DFT results

Q: What does Tersoff (force field) give for wurtzite zinc monoxide ((10-10) biaxial strain, ε = -1%)?
A: The min. optical phonon freq. at Γ (imag. as negative) is 138.3 cm^-1.

Task: estimate the DFT-HSE06 result for Sr3SeTe2 [P-3m1].
Answer: theoretical band gap 2.51 eV

Q: What does PBE0 give for SnZnHg<sub>4</sub>Se<sub>4</sub>Te<sub>2</sub> [#8] (pressurized to 4 GPa)?
A: The theoretical band gap is 1.13 eV.

Q: What does optB88-vdW+U give for LiZnPO4 [I-4] (+1% uniaxial strain along [100])?
A: The theoretical E<sub>g</sub>^dir is 5.545 eV.

Task: estimate the DFT (LDA) result for Y<sub>2</sub>SSe<sub>2</sub> [#166].
Answer: elastic tensor component C<sub>13</sub> 14.41 GPa, elastic tensor component C<sub>33</sub> 44.38 GPa, elastic tensor component C<sub>44</sub> 8.16 GPa and VRH Poisson's ratio 0.277

Q: What does DFT-PBEsol give for MgBeCd4Se2Te4 [C2]?
A: The effective mass of electrons is 0.10 m_0.

Task: estimate the SevenNet-0 (machine-learned potential) result for Y<sub>2</sub>AuZnSi<sub>2</sub> [#187].
Answer: polycrystalline shear modulus in the Voigt-Reuss-Hill approximation 24.67 GPa, VRH Young's modulus 67.84 GPa, elastic tensor component C<sub>11</sub> 142.6 GPa, elastic tensor component C<sub>12</sub> 91.95 GPa, elastic tensor component C<sub>13</sub> 71.04 GPa and elastic tensor component C<sub>33</sub> 94.22 GPa

Task: estimate the PET-MAD-S 1.6 (machine-learned potential) result for chalcopyrite cadmium silicon diarsenide ((100) biaxial strain, ε = +2%).
Answer: energy difference ΔE with respect to the unstrained lattice 5.261 meV atom⁻¹ and mean in-plane stress (negative in compression) 1.724 GPa

Task: estimate the SOGGA result for BaAgAl [#129].
Answer: mean atomic volume 27.7 Å³/atom

Q: What does DFT-r2SCAN give for Sn<sub>3</sub>Pb<sub>2</sub>Si<sub>3</sub> [#156] (+1% biaxial strain in (10-10), no Poisson relaxation) (remark: doubtful: differences from other cells or methods may come from unequal k-meshes, smearings or other settings)?
A: The min. optical phonon freq. at Γ (imag. as negative) is 31.82 cm^-1.

Task: estimate the SG4 result for TaNbPt<sub>2</sub>Zn<sub>8</sub> [#12].
Answer: mean atomic volume 14.6 Å³/atom

Q: What does BEEF-vdW give for CsCuTe [P63/mmc]?
A: The theoretical band gap is 0.55 eV.

Task: estimate the r2SCAN-L result for GaAl3N4 [P-43m] (+0.75% biaxial strain in the (111) plane).
Answer: mean atomic volume 10.8 Å³/atom

Q: What does PBEsol+SOC give for AgCuMnSiTe<sub>4</sub> [#82]?
A: The magnetic moment per atom is 0.62 μB per atom.

Task: estimate the DFT-r2SCAN result for Hg<sub>4</sub>SnSe<sub>3</sub>Te<sub>2</sub> [#160].
Answer: theoretical band gap 0.00 eV

Q: What does PBEsol on HSE06 bands + spin-orbit coupling give for GeSi<sub>5</sub> [#156] ((0001) biaxial strain, ε = -2.25%)?
A: The Tr(μ<sub>h</sub>)/3 at T = 300 K is 1831 cm²/Vs, the hole mobility at 300 K averaged over directions in the strained plane is 2459 cm²/Vs and the component of the hole mobility tensor normal to the strained plane at 300 K is 574.1 cm²/Vs.

Task: estimate the DFT (LDA) result for Ba<sub>4</sub>N<sub>2</sub>FI [#166].
Answer: theoretical band gap 0.95 eV

Task: estimate the DFT-r2SCAN result for RbAgSe [#129].
Answer: effective mass of electrons 0.18 m_0

Task: estimate the PET-OMat-S+D3(BJ) (machine-learned potential) result for RbLiTe [P-6m2].
Answer: mean atomic volume 32.8 Å³/atom

Task: estimate the DFT-PBEsol result for Mg<sub>2</sub>Cd<sub>2</sub>ZnSe<sub>5</sub> [#44].
Answer: effective mass of electrons 0.12 m_0

Task: estimate the PET-MAD-S 1.6+D3(BJ) (machine-learned potential) result for ScSbSeTe2 [C2/m].
Answer: B<sub>0</sub> 27 GPa

Measurements on AgAlTe2 (I-42d) find a volume of 29.31 Å³/atom (diffraction).
Task: estimate the ωB97X result for silver aluminum ditelluride [#115].
Answer: mean atomic volume 31.2 Å³/atom

Q: What does DFT-r2SCAN give for ZrRuNiSi<sub>2</sub> [#119]?
A: The ρ(300 K) is 20.4 μΩ·cm.

Q: What does revTPSS give for VWAuPt [#47]?
A: The mean atomic volume is 14.9 Å³/atom.

Task: estimate the DFT-r2SCAN result for Co<sub>3</sub>Zn [#187] (remark: without LO-TO splitting).
Answer: ω<sub>max</sub>(Γ) 281 cm^-1

Q: What does vdW-DF3-opt1 give for LiHfRhSi [#216] (remark: without LO-TO splitting)?
A: The ω<sub>max</sub>(Γ) is 427 cm^-1.

Q: What does WC give for Li2InBS4 [I-4]?
A: The effective mass of electrons is 0.40 m_0.

Task: estimate the PET-OMAD-S (machine-learned potential) result for RbAuI<sub>2</sub> [#194].
Answer: B<sub>0</sub> 10 GPa

Task: estimate the DFT-r2SCAN result for ScTaO4 [I-4m2] (-2.25% uniaxial strain along [001]) (remark: without LO-TO splitting).
Answer: ω<sub>max</sub>(Γ) 696 cm^-1

Task: estimate the PET-OMAD-S (machine-learned potential) result for Rb<sub>2</sub>SrCd<sub>2</sub>S<sub>4</sub> [#12].
Answer: min. optical phonon freq. at Γ (imag. as negative) 43.79 cm^-1

Q: What does AM05 give for BaMn<sub>2</sub>As<sub>2</sub>O [#123]?
A: The theoretical band gap is 0.00 eV.

Experimentally, HfS2 (P-3m1) has a band gap of 1.96 eV (indirect).
Q: What does DFT (LDA) give for 1T-hafnium(IV) sulfide [#164]?
A: The theoretical band gap is 0.59 eV.